First-principles data

As measured, CuInSe2 (I-42d) has an ionisation energy of 5.65 eV (single crystal, (011) face, photoelectron spectroscopy). PBEsol gives a (1 1 0)-oriented surface of chalcopyrite CuInSe2 (I-42d) (4.1 Å film) an ionization energy of 5.35 eV.

PBEsol predicts that the point defect V(N) (q = 0) in anti-NiAs-type NbN (36-atom cell) has a mean radial displacement of the defect's first coordination shell (positive outward) of 0.003 Å and a largest displacement of a host atom of 0.031 Å.

PBE predicts that the (010) surface of Ti2AlSi3 (Amm2) (5.4 Å film) has a calculated Eg of 0.00 eV.

MACE-MPA-0 (machine-learned potential) predicts that the point defect V(Zn) (q = 0) (site 1 of 4) in MgZn2O3 (P1) (24-atom cell, from the pure elements) has a formation enthalpy of 4.83 eV.

PBEsol gives a (1 1 0)-oriented surface of Fe2CoAl (P4/mmm) (7.7 Å film) a surface energy per unit area of 2.35 J/m^2.

SCAN gives ZnMn2Se4 (I4_1/amd) a near-Fermi-level density of states (DOS, window half-width ≈ 0.4 eV) of 0.338 states/eV per atom, a spin polarisation of the electronic states near the Fermi level of 98.69 % and a maximum spin magnetic moment on a single atom of 4.026 μB.

Experimentally, unstrained InTe (TlSe type, tetragonal, I4/mcm) has a = 8.437, c = 7.139 Å. PBEsol predicts that InTe (I4/mcm) (under +1% of biaxial strain in the (001) plane) has a lattice parameter a of 8.416 Å and a c-axis length of 7.013 Å.

r²SCAN+D3(BJ)-ATM gives BaSrHfZrO6 (Pmmm) a volume per atom of 14.3 Å³/atom.

PBE gives a (1 0 0)-oriented surface of HfIrSi2 (Pmn2_1) (8.1 Å film) a surface energy per unit area of 1.43 J/m^2.

PBEsol predicts that InAl5N6 (P3m1) has a lattice parameter a of 3.175 Å and a c-axis length of 15.46 Å.

Experiment gives Nb2O5 (phase not stated) a formation enthalpy of -1940 kJ/mol (298 K). PBEsol gives Nb2O5 (Pmmn) a heat of formation of -2.74 eV atom⁻¹.

PBE predicts that the (11-20) surface of ScAlN2 (P3m1) (10.0 Å film) has an average nearest-neighbor distance ⟨dNN⟩ of 1.916 Å, a distance between the top and bottom atomic planes of the slab of 8.619 Å and a minimum interatomic distance of 1.820 Å.

PBE+D3(BJ) predicts that a 2D form of TiMoS4 (Cm) (2 layers) has a near-Fermi-level density of states (DOS, window half-width ≈ 0.2 eV) of 0.542 states/eV per atom.

PBE predicts that a neutral In-on-Al antisite in In2AlPSb2 (P3m1) (24-atom cell) has a near-Fermi-level density of states (DOS, window half-width ≈ 0.4 eV) of 0.072 states/eV per atom.

In experiments on bulk Mo2C (Pbcn), the band gap is 0 eV (a metal, no gap). revPBE gives a (0 0 1)-oriented surface of orthorhombic Mo2C (7.8 Å film) a calculated Eg of 0.00 eV.

In experiments on bulk In2O3 (cubic, Ia-3), the band gap is 2.8 eV. vdW-DF2 predicts that a (0 0 1)-oriented surface of In2O3 (C2/m) (13.2 Å film) has a calculated lowest direct bandgap of 0.770 eV.

MACE-MPA-0 (machine-learned potential) gives the point defect In(Sn) (site 2 of 2) in PbSn2C3 (P3m1) (1 in 8) a substitution energy E_sub of 0.99 eV.

Experimentally, GaSe (phase not stated) has an ionisation energy of 5.4 eV. PBE+D3(BJ) predicts that a 2D form of 3R-GaSe (1 layer) has an ionization energy of 5.86 eV.

rVV10 predicts that a sheet of CdCl2 (R-3m) (2 layers) has an electron band mass of 0.39 m_e.

PBEsol gives a (1 0 0)-oriented surface of Cd4ZnS2Se3 (Imm2) (6.2 Å film) an average nearest-neighbor distance ⟨dNN⟩ of 2.447 Å, a distance between the top and bottom atomic planes of the slab of 4.666 Å and a minimum interatomic distance of 2.249 Å.

HSE06@PBE predicts that a (001) film of CsI (about 12 Å thick, with Rb for the outermost Cs) has a calculated Eg of 4.57 eV.

r²SCAN+rVV10 gives a sheet of H2CrO2 (Cmc21) (1 layer) (remark: not the ground state; doubtful) a harmonic average of the effective mass of holes over crystal directions of 2.299 m_e.

PBEsol gives Pt3Au2Ag (Amm2) a near-Fermi-level density of states (DOS, window half-width ≈ 0.4 eV) of 0.548 states/eV per atom.

PBE gives the point defect Ge(Al) (next to 6 Al and 6 Zn) in Zn2Al5 (C2/m) (6.67% Ge) a lattice parameter a of 9.508 Å, a unit cell dimension b of 2.870 Å, a c-axis length of 8.396 Å, an average bond length at the dopant site (12 nearest neighbors) of 2.869 Å and a volume change per atom of 0.646 %.

optB88-vdW gives the (001) surface of IrTe2 (C2/m) (9.0 Å film) a surface energy per unit area of 0.96 J/m^2.

RPBE predicts that Zn substituting for Al in FeIrAl2 (Fm-3m) (25% Zn) has a near-Fermi-level density of states (DOS, window half-width ≈ 0.4 eV) of 0.780 states/eV per atom, a spin polarisation of the electronic states near the Fermi level of -65.03 %, a total magnetic moment per cell of 1.812 μB and a maximum spin magnetic moment on a single atom of 0.931 μB.

PBE predicts that the point defect Te(Br) (site 3 of 3) in Cs2ZnBr4 (Pnma) (1 in 16) has a calculated widest band gap in the vicinity of the Fermi level of 1.991 eV and a calculated E_gap (HOMO-LUMO) of 0.454 eV.

r2SCAN predicts that a (0 0 1)-oriented surface of BaNi2As2 (C2/m) (7.8 Å film) (remark: doubtful: it includes the strain energy of another functional's geometry) has a surface energy per unit area of 0.63 J/m^2.

PBEsol gives CrMo5Si2 (P-4m2) (remark: doubtful: it includes the strain energy of another functional's geometry) a heat of formation of -0.33 eV atom⁻¹.

PBE+rVV10L predicts that the point defect V(Sb) (q = 0) in a sheet of BiSbTe3 (20-atom cell) (remark: doubtful: the moment doesn't fit the electron count, so bands are partly filled on this k-mesh) has a total magnetic moment per cell of 0.679 μB and a maximum spin magnetic moment on a single atom of 0.063 μB.

PBEsol predicts that a (001) slab of ordered Ga0.2Al0.8 (about 12 Å thick ({311} on the underlying cubic axes), with Tl for the outermost Al) has a near-Fermi-level density of states (DOS, window half-width ≈ 0.2 eV) of 0.367 states/eV per atom.

rVV10 predicts that ordered Sn0.25Si0.75 (R3m) has a calculated lowest direct bandgap of 0.297 eV.